Calculated properties

When SRO in P4/mmm is calculated with PBE, the enthalpy of formation is -1.77 eV/atom.
When Al1 C1 Mn3 in Pm-3m is calculated with SevenNet-l3i5 (machine-learned potential), the lowest zone-center optical phonon frequency (negative if imaginary) is 137.9 1/cm.
When F1 H1 Zr2 in P-4m2 is calculated with MACE-MPA-0 (machine-learned potential) (remark: doubtful: it relaxed to a cell whose proportions differ from the given one's by over 8%), the elastic constant C44 is 38.62 GPa, the Poisson's ratio (Voigt–Reuss–Hill average) is 0.400, the speed of sound (longitudinal, polycrystalline) is 5.287 km/s, the S-wave velocity of the polycrystalline material is 2.158 km/s and the Debye temperature from elastic constants is 295.4 K.
When Al1 Ti1 Zr2 in R-3m (-0.8% [11-20] uniaxial strain) is calculated with EAM (force field), the mean atomic volume is 20.5 Å³/atom.
We ran SevenNet-l3i5 (machine-learned potential) on WCrAl10 in P312 and found that its lowest zone-center optical phonon frequency (negative if imaginary) is 90.13 1/cm.
When WMoC2 in Pmm2 is calculated with PBEsol, the cell parameter a is 2.820 Å, the b is 2.898 Å, the length of lattice vector c is 5.017 Å, the theoretical density is 12.30 g/cc, the avg. NN distance rNN is 2.185 Å and the minimum first-shell coordination distance d_min of Mo is 2.188 Å.
When C1 N1 V8 in P4/mmm (at 3 GPa) is calculated with MACE-MPA-0 (machine-learned potential), the mean atomic volume is 12.3 Å³/atom.
We ran PBE+D3(BJ) on In2AlPAs2 in Cm (at 8 GPa) and found that its theoretical band-gap energy is 1.27 eV.
We ran PBEsol on Ge1 Mn1 Rh1 in P-62m ([1-100] axis strained by -3%, remaining dimensions unchanged) and found that its net magnetic moment μ is 1.26 μB per atom.
Measurements on SiBr4 (P21/c) find a volume of 33.91 Å³/atom (147 K, diffraction). We ran r²SCAN+D3(BJ) on tetrabromosilane in P2₁/c and found that its mean atomic volume is 33.4 Å³/atom.
When trigonal Te in P3221 (+1.6% biaxial strain in the (0001) plane, other dimensions held) is calculated with r²SCAN+D3(BJ), the lowest zone-center optical phonon frequency (negative if imaginary) is 84.64 1/cm.
When C1 In2 S1 in R3m is calculated with HSE06+D3(BJ), the theoretical band-gap energy is 0.41 eV.